Crystal; Symmetry; Case; Method; Remark; Result; measured
Ba4Sb2O9; P63/m; -; DFT (r2SCAN); -; volume per atom 17.7 Å^3/atom; -
ordered ZnTe₀.₅Se₀.₅; P4̄m2; -; r2SCAN+rVV10; -; area fraction of {001} facets in the Wulff shape 0.0 %; -
FeCo₄Al; C2/m; -; a learned potential, on slabs that it relaxed and DFT didn't; -; "weighted surface energy ⟨γ⟩ from the Wulff construction (slabs optimised with an ML potential, not with DFT) 2.58 J/m²; surface area share of the dominant form in the equilibrium morphology (slabs relaxed by ML potential, not DFT) 22 %; flatness of the equilibrium crystal shape from slabs relaxed with a machine-learning potential rather than DFT 1; elongation of the equilibrium crystal shape from slabs relaxed with a machine-learned potential rather than DFT 1.01; Wulff shape sphericity (MLIP-relaxed slabs, no DFT relaxation) 0.96"; -
SrTbF₅; C2/c; -; DFT (r2SCAN); -; "crystal density 5.92 g/cm3; ΔE vs. competing phases 20 meV atom⁻¹"; -
CuBi; Pmma; -; r2SCAN+rVV10; -; E_f 0.08 eV/atom; -
quadruple perovskite SrCu₃Fe₄O₁₂; Im3̄; -; DFT (r2SCAN); -; "crystal density 5.97 g/cm3; ΔE vs. competing phases 11 meV atom⁻¹; cohesive energy per atom 4.76 eV/atom; N(EF) 0.14 per eV per atom"; -
rock-salt SnSb; -; -; r2SCAN+rVV10; -; volume per atom 28.4 Å^3/atom; volume = 28.79 Å³/atom (diffraction)
TiTa₃Nb₆; P2₁/m; -; DFT (r2SCAN); the magnetic order is undecided; magnetic moment per atom 0.00 Bohr magnetons per atom; -
Y₂AsS(101̄4) slab; R3̄m; -; DFT (r2SCAN); -; vacuum work function 2.72 eV; -
Mg₃TeO₆; R3̄; -; hybrid DFT (HSE06); -; "calculated lowest direct bandgap 5.45 eV; crystal density 4.48 g/cm3; ΔE vs. competing phases -54 meV atom⁻¹"; density = 4.47 g/cm³ (rhombohedral Mg3TeO6 type, X-ray density)
In₂AlP₃(112) slab; I4̄m2; -; DFT (r2SCAN); -; surface energy per unit area 1.03 J/m²; -
Nd₂CoGe₂; C2/m; -; DFT-PBEsol; 4f moments left out; magnetic moment per atom 0.00 Bohr magnetons per atom; -
CaCuN; P42/mmc; -; DFT (r2SCAN); -; "modulus of rigidity (G) 53 GPa; E 137 GPa"; -
Cu2HgSiTeS3; Cm; (001) surface; DFT (r2SCAN); -; surface energy per unit area 0.30 J/m²; -
KBaRhH₆; F4̄3m; -; DFT (r2SCAN); -; "crystal density 3.69 g/cm3; ΔE vs. competing phases -49 meV atom⁻¹; cohesive energy per atom 3.07 eV/atom"; -
Ag₄HgSi₂S₇(100) slab; Cc; -; DFT (r2SCAN); -; surface energy per unit area 0.30 J/m²; -
UMn₆Ge₆; Immm; -; DFT (r2SCAN); -; average formation energy E_f for a vacancy set 1.36 eV; -
V₆MnGe; Pm3̄; -; DFT (r2SCAN); -; lowest energy change on exchanging the positions of two dissimilar atoms -0.21 eV; -
CaV₂O₅; Pmmn; -; hybrid DFT (HSE06); -; magnetic moment per atom 0.00 Bohr magnetons per atom; -
Ca₂GaPN₄; I4̄; -; DFT (r2SCAN); -; "modulus of rigidity (G) 65 GPa; E 168 GPa"; -
ZnMnGeO₄; Pnma; -; r2SCAN+U+rVV10; -; E_f -1.89 eV/atom; -
B20 NiSi; -; carbon at an interstitial site; DFT (r2SCAN); -; "binding energy of a single interstitial C atom -2.95 eV; lattice volume expansion due to a single carbon interstitial 12.0 Å3; Δμ_tot of the cell upon incorporation of a single C atom 0.00 Bohr magnetons"; -
Co₃B; Pnma; -; DFT (r2SCAN); -; magnetic moment per atom 1.06 Bohr magnetons per atom; saturation moment per atom = 0.833 μB (Fe3C type)
Ni₃Cu₂Al; P3̄m1; -; DFT-PBEsol; -; volume per atom 11.1 Å^3/atom; -
Fe5Ni7; P4/mmm; -; r2SCAN+rVV10; -; magnetic moment per atom 1.61 Bohr magnetons per atom; -
YZnAl; P6₃/mmc; -; DFT (r2SCAN); -; volume per atom 20.7 Å^3/atom; -
Cr(BF₄)F; C2/c; -; r2SCAN+U; -; bulk elastic modulus 13 GPa; -
Ag₂Ga₂TeSe₃; C2; -; DFT (r2SCAN); -; "crystal density 5.69 g/cm3; ΔE vs. competing phases 9 meV atom⁻¹; cohesive energy per atom 3.14 eV/atom"; -
Ba₈As₅Cl; I4̄; -; r2SCAN+rVV10; -; magnetic moment per atom 0.00 Bohr magnetons per atom; -
Ca16NiSi7O32; P1; -; DFT (r2SCAN); -; E_f -3.16 eV/atom; -
Sr₃TiO₅; Pmmn; -; DFT (r2SCAN); -; "crystal density 4.89 g/cm3; cohesive energy per atom 5.89 eV/atom"; -
Ag13Au3; Amm2; -; DFT (r2SCAN); -; "crystal density 11.94 g/cm3; ΔE vs. competing phases 6 meV atom⁻¹; cohesive energy per atom 3.01 eV/atom; N(EF) 0.24 per eV per atom"; -